compound	space group	system	theory	result	experiment
GaIr2Zr	I4/mmm	cell parameters taken from TiIr2Ga	vdW-DF	D(E) averaged from about 0.2 eV below to about 0.2 eV above EF 0.222 states/eV per atom; Fermi-surface average of vF 8.653 10⁵ m/s	-
Al2ZnTi	I4/mmm	-	BEEF-vdW	D(E) averaged from about 0.2 eV below to about 0.2 eV above EF 0.843 states/eV per atom; Fermi-surface average of vF 3.712 10⁵ m/s; ħω_p (directional average) 4.703 eV; intraband plasma frequency ωp (E ∥ ab) 4.718 eV; intraband plasma frequency ωp (E ∥ c) 4.672 eV; ρ × λ (directional average) 9.555 10⁻¹⁶ Ω m²	-
inverse perovskite Sr3NSb	-	-	HSE	computed bandgap energy 0.92 eV	optical gap = 1.15 eV (at an unstated temperature, by diffuse reflectance, on a powder)
ZnAg2Ti	I4/mmm	-	r²SCAN	electron-phonon resistivity at 300 K 25.3 uOhm cm	-